According to HSE06 hybrid DFT, YAsO$_4$ (I4$_1$/a) (constrained to the ScAsO$_4$ lattice) (remark: without LO-TO splitting) has a highest optical phonon frequency at Γ of 933 cm^-1. When unstrained YAsO4 (I41/amd) is measured, the highest zone-centre phonon is 896 cm⁻¹ (Raman).

According to GFN1-xTB (tight binding), InGa3AlP5 (R3m) has a lowest ω$_{opt}$(Γ) (< 0 if imaginary) of 43.31 cm^-1.

According to HSE06 hybrid DFT, Sc$_2$ZrN$_3$ (Immm) has a heat of formation of -2.05 eV atom⁻¹.

According to HSE06 hybrid DFT, MoCu (P4/mmm) has an average DOS within approximately ±0.2 eV of the Fermi level of 0.546 states/eV per atom and a Fermi-surface average of v$_F$ of 7.098 10⁵ m/s.

At the PET-OMat-S+D3(BJ) (machine-learned potential) level, Mg4SeTe3 (I-42m) (+0.8% biaxial strain in the (001) plane) shows an atomic volume of 31.2 Å3/atom.

According to r2SCAN meta-GGA, BaAu$_2$Si$_2$ (I4/mmm) (remark: without LO-TO splitting) has a highest optical phonon frequency at Γ of 297 cm^-1.

At the PET-MAD-S 1.6 (machine-learned potential) level, W$_4$Nb$_3$Mo (Cm) (biaxial ε$_∥$ = +1.5%, (001) plane) (remark: without LO-TO splitting) shows a highest optical phonon frequency at Γ of 223 cm^-1.

At the BLYP+SOC level, ScHfIrCu (F$\bar{4}$3m) shows a heat of formation of -0.73 eV atom⁻¹.

According to BEEF-vdW, SnSiC$_2$ (Cm) has an atomic volume of 13.7 Å3/atom.

At the HSE06 hybrid DFT level, bixbyite Ga$_2$O$_3$ (1.5 GPa) shows a calculated band-gap energy of 4.39 eV. Experimentally, Ga2O3 (C2/m) at ambient pressure has a band gap of 4.85 eV (300 K).

At the r2SCAN meta-GGA level, Li3GdAs2 (P-3m1) shows an atomic volume of 17.8 Å3/atom.

According to GW (G0W0@HSE06), SrO (P42/mnm) (on the lattice of BaO) has a calculated lowest direct band-gap energy E$_{dir}$ of 3.895 eV. In the lab, unstrained SrO (NaCl type, Fm-3m) shows a smallest direct gap of 5.79 eV (single crystal, 2 K, direct gap at X point).

According to DFT (PBEsol), MgScInS$_4$ (Imma) has an atomic volume of 21.4 Å3/atom.

According to PET-OMat-S+D3(BJ) (machine-learned potential), CsSrIrH$_6$ (F$\bar{4}$3m) has an atomic volume of 14.8 Å3/atom.

According to DFT-LDA, HfGa$_2$ (Cmcm) has an average DOS within approximately ±0.2 eV of the Fermi level of 0.512 states/eV per atom.

At the PET-MAD-S 1.6 (machine-learned potential) level, Rb$_2$Cu$_2$HfS$_4$ (C222) (uniaxially strained by +1.5% along [001]) (remark: without LO-TO splitting) shows a highest optical phonon frequency at Γ of 387 cm^-1.